First-principles data

Q: What does LDA give for Zn₃SiTe in Pmmm?
A: The density of states N(E) averaged over approximately E_F ± 0.2 eV is 0.285 states/eV per atom.

Task: estimate the RPBE result for BePb3S3Se in R3m.
Answer: m_h* (harmonic average over directions) 0.717 m_e

Task: estimate the PBEsol result for CsRbGe₂Cl₆ in P4/mmm.
Answer: m_h* (harmonic average over directions) 0.058 m_e

Task: estimate the PBEsol result for CsRbScTlCl6 in F-43m.
Answer: mean atomic volume 32.3 Å³/atom

Task: estimate the PBE result for MoMnN in C2/c.
Answer: density of states N(E) averaged over approximately E_F ± 0.4 eV 0.840 states/eV per atom, spin polarisation near the Fermi level -3.17 %, maximum site-projected spin moment 1.070 Bohr magnetons and total-energy difference E − E(ordered I-4m2) 11.59 meV per atom

Task: estimate the PBE+D3(BJ) result for zinc silicon nitride in P3m1.
Answer: lowest q = 0 optical phonon frequency ν_opt (minus sign if imaginary) 161.5 1/cm

Q: What does PBEsol give for TiRh in R-3m?
A: The mean atomic volume is 14.9 Å³/atom.
Experimentally, TiRh (P4/mmm) has a volume of 14.60 Å³/atom (diffraction).

Task: estimate the SevenNet-l3i5 (machine-learned potential) result for Ba₂TiTaO₆ in P4/mmm.
Answer: lowest q = 0 optical phonon frequency ν_opt (minus sign if imaginary) 89.27 1/cm